DFT results

MnZn2Al6 [P-62c] was studied in PBEsol+SOC, where its theoretical E_gap equals 0.00 eV.
Within HSE06+D3, Hf4ZrS6Se4 [P3m1] (at 0.5 GPa) is found to have a volume strain εV of -2.266 %.
EuAgTeF [P4/nmm] was studied in r2SCAN, where its bulk modulus B0 equals 53 GPa.
Within HSE06, Ag2GeS3 [Cmc21] (-1.2% uniaxial strain along [010]) is found to have a theoretical E_gap of 1.77 eV. Measurements on unstrained Ag2GeS3 (Cmc21) find a band gap of 1.98 eV (optical absorption edge).